First-principles data

We ran hybrid DFT (HSE06) on a silver dopant on a germanium site in alpha-cristobalite GeO2 [P41212] (1 out of 8) (remark: doubtful: it includes the strain energy of another functional's geometry) and found that its ΔE_sub is 9.04 eV.
We ran hybrid DFT (HSE06) on the (010) surface of Ca2AuGe2 [C2/m] (8.9 Å film) and found that its calculated band gap is 0.00 eV.
We ran HISS on the ordered CdS0.6Se0.2Te0.2(010) surface [Imm2] (d_slab = 8.5 Å) and found that its calculated smallest valence-to-conduction band gap at the same k-point is 2.150 eV.
When Ga2NP [Cm] is calculated with DFT-PBEsol, the mean atomic volume is 15.4 Å³/atom.
When VWO4 [P-421m] is calculated with MACE-MPA-0 (machine-learned potential) (remark: doubtful: it relaxed to a cell whose proportions differ from the given one's by over 8%), the bulk modulus K is 183 GPa.
When a tin dopant on an antimony site in MnLiSb [P4/nmm] (1 out of 8) is calculated with DFT-PBEsol, the calculated HOMO-LUMO energy gap ΔEHL is 0.000 eV.
We ran PET-OMAD-S (machine-learned potential) on LaYAgAl [F-43m] and found that its bulk modulus K is 58 GPa.
We ran HSE12s on AlZnAsSe [R3m] and found that its calculated band gap is 2.52 eV.
We ran DFT-PBEsol on a phosphorus dopant on a sulfur site (4-fold site) in ZnCe2BaS5 [I4/mcm] (1 out of 20) and found that its ΔE_sub is 1.84 eV.
We ran DFT (r2SCAN) on the Ag4LaBa3(110) surface [P4/mmm] (d_slab = 5.6 Å) and found that its E_vac − EF is 2.37 eV.
We ran WC on TlKCl2 [Fm-3m] and found that its CBM effective mass is 0.49 m_e.
Experimentally, undoped AgCd2GaS4 (Pmn21) has a band gap of 2.28 eV (single crystal, 297 K, optical absorption edge). We ran hybrid DFT (HSE06) on Hg substituting for Cd in AgCd2GaS4 [I-42m] (1 in 8) and found that its calculated maximum gap around the Fermi energy is 1.961 eV and its calculated HOMO-LUMO energy gap ΔEHL is 1.961 eV.
When Cd5Zn3S8 [P3m1] is calculated with hybrid DFT (HSE06), the calculated maximum gap around the Fermi energy is 2.267 eV and the calculated HOMO-LUMO energy gap ΔEHL is 2.267 eV.
When Li4Au [I4/m] is calculated with optB86b-vdW, the calculated band gap is 0.00 eV.
We ran DFT (LDA) on RuV2Ti [F-43m] and found that its N(E) within ~0.2 eV of EF is 1.153 states/eV per atom and its mean carrier speed at the Fermi energy is 3.782 10⁵ m/s.
When a tin dopant on an aluminum site (site 2 of 4) in ordered Ba0.25Ca0.75Al2 [Cm] (1 out of 24) is calculated with SG4 (remark: doubtful: it includes the strain energy of another functional's geometry), the ΔE_sub is -0.45 eV.
We ran r2SCAN+rVV10 on a freestanding sheet of CdV2Cl6 [C2/m] (layer count 1) (remark: not the ground state) and found that its heat of formation is -1.59 eV per atom.
We ran hybrid DFT (HSE06) on the (001) surface of Pt2Ag3 [P42/m] (8.0 Å film) and found that its N(E) within ~0.2 eV of EF is 0.412 states/eV per atom.
We ran r2SCAN+SOC on a neutral Nb vacancy (site 1 of 4) in TaNb2CN2 [P3m1] (48-atom cell) and found that its N(E) within ~0.4 eV of EF is 0.300 states/eV per atom.
We ran DFT (r2SCAN) on a tungsten dopant on a scandium site in AlPd5Sc2 [Pbam] (1 out of 8) and found that its unit cell dimension a is 5.574 angstrom, its unit-cell parameter b is 10.93 angstrom, its c-axis lattice parameter is 4.123 angstrom, its avg. dopant–NN distance (12 neighbors) is 2.792 angstrom and its volume change per atom is -0.473 %.
We ran DFT-PBEsol on Ni substituting for Ir in Ti5TaIr2 [P-4m2] (1 in 8) and found that its N(E) within ~0.4 eV of EF is 1.161 states/eV per atom.
We ran DFT-PBEsol on the Rh3Si(101) surface [I4/mcm] (d_slab = 4.3 Å) and found that its surface energy is 2.32 J/m2.
When O substituting for N (site 3 of 4) in Hf7ZrN8 [P-1] (1 in 16) is calculated with DFT (r2SCAN), the unit cell dimension a is 3.206 angstrom, the unit-cell parameter b is 7.170 angstrom, the c-axis lattice parameter is 8.491 angstrom, the avg. dopant–NN distance (6 neighbors) is 2.355 angstrom and the volume change per atom is 0.151 %.
When Ag3Fr3Sb2 [R-3m] is calculated with hybrid DFT (HSE06), the calculated maximum gap around the Fermi energy is 1.820 eV and the calculated HOMO-LUMO energy gap ΔEHL is 1.820 eV.